Calculated properties

tetragonal hafnium oxide(100) slab, 7.1 Å slab | PBE+rVV10L | CBM depth below vacuum: 2.0 eV [experiment: HfO2 (phase not stated): electron affinity 2.7 eV]
WMoSe3S, nanosheet | HSE03 (remark: doubtful) | CBM depth below vacuum: 3.5 eV
rhombohedral bismuth selenide (R-3m), nanosheet, 1 monolayer | PBE0@PBE | CBM depth below vacuum: 4.5 eV
trigonal CdHgBe2S4(11-20) slab (P3m1), 9.3 Å slab | PBE+D3(BJ) | CBM depth below vacuum: 3.6 eV
thorite (thorium silicate), (110) face, 7.6 Å slab | LDA | CBM depth below vacuum: 3.3 eV
YAl2N3 (Cmc21), (110) surface, 5.0 Å film | GGA-PBEsol | CBM depth below vacuum: 1.8 eV
zinc-blende cadmium telluride(110) slab (F-43m), 9.3 Å slab | revPBE | CBM depth below vacuum: 3.6 eV [experiment: CdTe (F-43m): electron affinity 4.28 eV]
rhombohedral AlGaMgO4(11-20) slab (R3m), 6.3 Å slab | LDA | CBM depth below vacuum: 3.9 eV